Computed values

| Compound | Space group | Case | Theory | Computed widest gap near the Fermi level [eV] | Computed gap between filled and empty levels [eV] | experimental value |
|---|---|---|---|---|---|---|
| wurtzite GaP | P63mc | Nb substituting for Ga, 1 in 18 | GW (G0W0@r2SCAN) | 0.838 | 0.838 | GaP (P63mc): band gap = 2.19 eV (nanostructure, film, 10 K, photoluminescence excitation) |